Q: What does rMS-RPBEl give for Na$_{2}$ScSbTe$_{4}$ (space group P2/m)?
A: The average volume per atom is 31.3 Å3/atom.

Task: estimate the DFT (PBEsol) result for Cd$_{3}$SbCl$_{3}$ (space group Pm).
Answer: average volume per atom 32.8 Å3/atom

Task: estimate the DFT (PBEsol) result for HgMn$_{3}$Se$_{3}$Te (space group P3m1) (ferromagnetic configuration).
Answer: average volume per atom 26.8 Å3/atom

Q: What does hybrid DFT (HSE06) give for BaCaAl$_{4}$Se$_{4}$Te$_{4}$ (space group C222)?
A: The average volume per atom is 30.9 Å3/atom.

Q: What does DFT (PBEsol) give for Ce2N2Cl5 (space group Cmmm) (at 2 GPa)?
A: The average volume per atom is 24.3 Å3/atom.

Q: What does DFT (PBEsol) give for VMn3Se6 (space group R-3)?
A: The average volume per atom is 17.8 Å3/atom.

Task: estimate the DFT (r2SCAN) result for Na2UF8 (space group I4/mmm).
Answer: average volume per atom 14.4 Å3/atom

Q: What does DFT (PBEsol) give for B19 MoRh (space group Pmma) (uniaxially strained by -1.2% along [100])?
A: The average volume per atom is 14.2 Å3/atom.

Task: estimate the DFT-LDA result for Zr$_{2}$FeIr$_{2}$CoGa$_{2}$ (space group P-4m2).
Answer: average volume per atom 14.3 Å3/atom

Q: What does EAM (force field) give for Zr6Co4AgAu (space group I4/mmm) (+1% uniaxial strain along [001])?
A: The average volume per atom is 17.7 Å3/atom.

Task: estimate the DFT (r2SCAN) result for BeCu$_{2}$GeSe$_{4}$ (space group I-4).
Answer: average volume per atom 20.3 Å3/atom

Q: What does PET-OMat-S (machine-learned potential) give for Ni2BiSbAs2 (space group P21)?
A: The average volume per atom is 19.0 Å3/atom.

Task: estimate the rVV10 result for NpSb (space group P4/mmm).
Answer: average volume per atom 26.8 Å3/atom
When NpSb (Fm-3m) is measured, the volume is 30.58 Å³/atom (diffraction).

Task: estimate the r2SCAN0 result for Ga$_{4}$AlBP$_{6}$ (space group P3m1).
Answer: average volume per atom 18.6 Å3/atom

Task: estimate the DFT (r2SCAN) result for Ga$_{7}$N$_{2}$As$_{3}$Sb$_{2}$ (space group R3m).
Answer: average volume per atom 21.0 Å3/atom

Q: What does hybrid DFT (HSE06) give for BaHgAsF (space group P4/nmm)?
A: The average volume per atom is 23.4 Å3/atom.

Task: estimate the DFT-LDA result for Ag$_{2}$PdO$_{2}$ (space group Immm).
Answer: average volume per atom 12.8 Å3/atom
In experiments on Ag2PdO2 (Immm), the volume is 13.56 Å³/atom (diffraction).

Q: What does rVV10 give for C$_{6}$H$_{4}$ClNO (space group P2$_{1}$) ((100) biaxial strain, ε = +2%)?
A: The average volume per atom is 11.7 Å3/atom.

Q: What does DFT (PBEsol) give for InCo2AsP (space group Fmm2)?
A: The average volume per atom is 14.5 Å3/atom.

Q: What does MACE-MPA-0 (machine-learned potential) give for V$_{2}$Ru$_{4}$ZnSi (space group P4/nmm)?
A: The average volume per atom is 13.4 Å3/atom.

Task: estimate the DFT (r2SCAN) result for SrPb$_{4}$Se$_{4}$S (space group Immm) ((100) biaxial strain, ε = -2%).
Answer: average volume per atom 28.5 Å3/atom

Task: estimate the PET-OMAD-S (machine-learned potential) result for AgIn (space group P4mm) (relaxed from P4mm).
Answer: average volume per atom 20.1 Å3/atom

Q: What does DFT (r2SCAN) give for WCr4Al (space group F-43m)?
A: The average volume per atom is 12.6 Å3/atom.

Q: What does DFT (r2SCAN) give for NiCuAl (space group Imma) (external pressure of 4.5 GPa)?
A: The average volume per atom is 12.0 Å3/atom.